First-principles data

At the HSE06 hybrid DFT level, La₃SeO₃ (space group R3̄, no. 148) shows a formation energy of -3.2 eV per atom. According to GGA-PBEsol, a (100) film of ZrCoBC (about 10 Å thick (on the ordered crystal's own axes), with Mn for the outermost Co) has a density of states within about 0.2 eV of the Fermi level of 0.503 states/eV per atom, a spin polarisation near the Fermi level of -34.69 % and a largest spin moment on one atom of 2.742 μB. According to GGA-PBEsol, a neutral yttrium-site vacancy (VY) (site 1 of 4) in ordered Y₃Sc₀.₅Al₀.₅N₄ (space group P2/m, no. 10) (simulation box of 32 atoms) (remark: doubtful) has a net spin moment of the cell of 0.283 μB and a largest spin moment on one atom of 0.083 μB. According to HSE06 hybrid DFT, Ga₃NPAs(100) (space group Imm2, no. 44) (3.7 Å slab) has an electron affinity of 3.8 eV. At the BEEF-vdW level, scandium monosulfide(112̄0) (space group P6₃/mmc, no. 194) (9.0 Å slab) shows a work function of 3.2 eV. According to HISS, Sr₃Ti₂O₆(101) (space group I4/mmm, no. 139) (11.5 Å slab) has a calculated band gap of 0.0 eV. According to HSE06 hybrid DFT, lithium replacing silicon (LiSi) in zircon-type ZrSiO₄ (on 1 of 6 sublattice sites) (remark: doubtful: it includes the strain energy of another functional's geometry) has a substitution energy of 11.5 eV. At the SevenNet-0 (machine-learned potential) level, a neutral H interstitial in CaZn (space group Cmcm) (24-atom cell, Ca-rich) (remark: doubtful: it relaxed to a cell whose proportions differ from the given one's by over 8%) shows a formation energy of -0.7 eV. According to GGA-PBEsol, indium replacing aluminum (InAl) (next to 6 Al and 6 Cu) in NiCu₂Al₂ (space group R3m, no. 160) (on 1 of 14 sublattice sites) has a density of states within about 0.4 eV of the Fermi level of 0.498 states/eV per atom. According to r2SCAN+rVV10, Sc₃GaO (space group P6₃/mmc, no. 194) has a density of states within about 0.2 eV of the Fermi level of 0.991 states/eV per atom. At the HSE06 hybrid DFT level, CoCu₂Al₈ (space group C2/m, no. 12) shows a density of states within about 0.4 eV of the Fermi level of 0.244 states/eV per atom. At the GGA-PBEsol level, ZrAg₂In (space group Fm3̄m, no. 225) shows a bulk modulus of 120 GPa. According to PBEsol+DMFT, Ti2Fe3Ge2 (space group R3m) has a largest lasting moment of a d shell in the paramagnet of 0.731 μB and a largest instantaneous moment of a d shell of 1.829 μB. According to TASK, phosphorus replacing oxygen (PO) (site 2 of 3) in lead titanate (space group C2/c, no. 15) (on 1 of 24 sublattice sites) has a net spin moment of the cell of 1 μB and a largest spin moment on one atom of 0.357 μB. According to GGA-PBEsol, LiAg₃Cu₂P₂S₈ (space group C2, no. 5) (remark: doubtful) has a hole mass (harmonic mean over directions) of 1.114 m_e. At the MACE-MPA-0 (machine-learned potential) level, Hf₂Ta₂V₃C₇ (space group R3m, no. 160) shows a shear modulus (Hill average) of 191.6 GPa, a Young's modulus (Hill average) of 475.5 GPa, an elastic constant C11 of 545.8 GPa, an elastic constant C12 of 165.1 GPa, an elastic constant C13 of 200.4 GPa and an elastic constant C33 of 529.5 GPa. At the r2SCAN meta-GGA level, a neutral aluminum-on-indium antisite (AlIn) (site 2 of 2) in ordered In₀.₇₅Al₀.₂₅Sb (space group Amm2, no. 38) (simulation box of 32 atoms) shows a mean outward shift of the defect site's first shell of neighbours of -0.122 Å and a largest shift of a host atom of 0.129 Å. At the HSE12 level, a neutral selenium-site vacancy (VSe) in Al₂S₂Se (space group I4₁md, no. 109) (simulation box of 40 atoms) shows a calculated widest gap near the Fermi level of 3.745 eV and a calculated gap between filled and empty levels of 3.745 eV. According to PET-OMat-S (machine-learned potential), Ga₃PSb₂ (space group P3m1, no. 156) has a formation energy of -0.2 eV per atom. At the HSE06 hybrid DFT level, the (001) surface of LiPoO2Br (space group P21/m) (14.4 Å film) shows a calculated band gap of 2.8 eV. At the GGA-PBEsol level, silver replacing copper (AgCu) in Cu₃AsS₄ (space group P4̄3m, no. 215) (on 1 of 12 sublattice sites) shows a substitution energy of 0.6 eV. According to GGA-PBEsol, the (010) surface of ScHf2NiCu2Al3 (space group Amm2) (22.3 Å film) has a density of states within about 0.2 eV of the Fermi level of 0.712 states/eV per atom. At the r2SCAN meta-GGA level, Pb₃S₂Se(010) (space group P2₁/m, no. 11) (4.2 Å slab) shows an electron affinity of 3.0 eV. According to HSE06 hybrid DFT, Sc4AsP2Se (space group P4/mmm) has a bulk modulus of 100 GPa. According to MACE-MPA-0 (machine-learned potential), KYSiSe₃S (space group P2₁, no. 4) has a formation energy of -1.3 eV per atom. According to HSE06 hybrid DFT, a (001)-oriented slab of FeCoNi (thickness t ≈ 11 Å (ordered-cell indices), Al substitution at the outermost Fe sites) has a net magnetic moment of 1.4 μB per atom. At the r2SCAN meta-GGA level, the (100) surface of MgHg2S3 (space group Cmc21) (12.3 Å film) shows an ionization potential of 6.2 eV. At the r2SCAN meta-GGA level, CuBiS₂(100) (space group Fdd2, no. 43) (7.6 Å slab) shows an electron affinity of 3.4 eV. According to r2SCAN+D3(BJ), lithium metasilicate(110) (space group Cmc2₁, no. 36) (9.3 Å slab) has an electron affinity of 1.0 eV. According to SG4, CaMgCu(100) (space group P4/nmm, no. 129) (8.5 Å slab) has a density of states within about 0.2 eV of the Fermi level of 0.574 states/eV per atom. At the r2SCAN meta-GGA level, La substituting for Ca in Ca2Mg3Ir (space group P63/mmc) (1 in 12) shows a density of states within about 0.4 eV of the Fermi level of 0.573 states/eV per atom. At the HSE06 hybrid DFT level, potassium replacing barium (KBa) in BaHgSnS₄ (space group Ama2, no. 40) (on 1 of 4 sublattice sites) shows a calculated widest gap near the Fermi level of 2.918 eV. In the lab, undoped BaHgSnS4 (Ama2) shows a band gap of 2.77 eV (powder).